DFT results

1. ErMn4Sn2 [I4/mcm]: GGA-PBE unit-cell parameter a 7.875 Å, c 7.848 Å
2. monoclinic NiP₂: r²SCAN unit-cell parameter a 6.461 Å, unit cell dimension b 5.568 Å, c 5.591 Å, crystal density 4.562 g/cm3, average nearest-neighbour interatomic distance 2.193 Å, conventional unit-cell parameter β 119.2 degrees [observed: a = 6.374, b = 5.616, c = 5.629 Å (single crystal, 100 K, single-crystal X-ray diffraction, on the paper's own axes), density = 4.576 g/cm³ (x-ray)]
3. ordered Sr₀.₅Ca₁.₅ZnN₂ [No. 38], +0.75% (001) biaxial strain: r²SCAN unit-cell parameter a 5.211 Å, unit cell dimension b 5.220 Å, c 12.58 Å, crystal density 3.831 g/cm3, average nearest-neighbour interatomic distance 2.065 Å, minimum first-shell distance around Sr 2.510 Å
4. DyFe₅Al₇ [No. 44]: GGA-PBE unit-cell parameter a 5.012 Å, unit cell dimension b 8.654 Å, c 8.645 Å